* As1 B4 Sb3 [Cm], at 0.5 GPa: DFT (PBEsol) calculated energy band gap 0.61 eV
* La2AgZnSb4 [P-4m2], -3% biaxial strain in the (001) plane: DFT (r2SCAN) unit cell dimension a 4.305 angstrom, length of lattice vector c 11.19 angstrom, crystallographic density D_x 7.514 g/cm3, average nearest-neighbor distance 2.991 angstrom, shortest La–neighbor distance in the first coordination shell 3.282 angstrom, longest La bond length in the first coordination shell 3.732 angstrom
* Ag2 P1 Se1 [R-3m]: DFT (r2SCAN) DOS within ~0.2 eV of E_F 0.465 states/eV per atom, mean Fermi speed 7.473 10⁵ m/s
* PtPb4 [P4/nbm]: DFT (PBEsol) cell volume per atom 26.7 Å3/atom; vs measured: volume = 26.55 Å³/atom (diffraction)